Computed values

Formula, Space group, Method, Result, experimental value
trigonal Pb1 Pd5, #164, r²SCAN, G 36 GPa; elastic modulus (E) 101 GPa, -
monoclinic N8 Re1 Sc3 Ti4, #8, r²SCAN, net magnetic moment μ 0.0 μ_B/atom, -
triclinic Gd15 O24 Pb1, #1, r²SCAN, V/N 16 A^3/atom, -
monoclinic K1 La2 Se4 Tl1, #10, "an optimally tuned hybrid (PBE-based, with a spin-orbit correction)", calculated difference between the minimum direct gap and the fundamental gap with the optimally tuned hybrid functional 0.35 eV, -
hexagonal La1 Mo1 S14 Ta3 W3, #174, r2SCAN+rVV10, V/N 21 A^3/atom, -
tetragonal In1 Li2 Mg12 S16 Sc1, #123, r²SCAN, ΔH_f -1.6 eV atom⁻¹, -
monoclinic Li1 Na3 O12 P4, #5, r²SCAN, V/N 12 A^3/atom, -
cubic Pb1 Pd3, #221, PBEsol, ΔH_f -0.3 eV atom⁻¹, "formation enthalpy = -0.307 eV per atom (give or take 0.032, by direct synthesis calorimetry)"
tetragonal Nb1 Re4 Ta4 W1(102) surface, #139, r²SCAN, E_surf 3.6 J m-2, -
rhombohedral Nb4 S4 Ta1, #160, r²SCAN, mass density 7.88 g/cc; energy relative to competing phases 96 meV per atom; crystal binding energy relative to isolated atoms 5.99 eV atom⁻¹; density of states at the Fermi level 0.66 per eV per atom, -
monoclinic Ca1 Hg1 Te2, #12, r2SCAN+rVV10, calculated bandgap 1.3 eV, -
B2 MgPd(221) surface, -, r²SCAN, E_surf 1.4 J m-2, -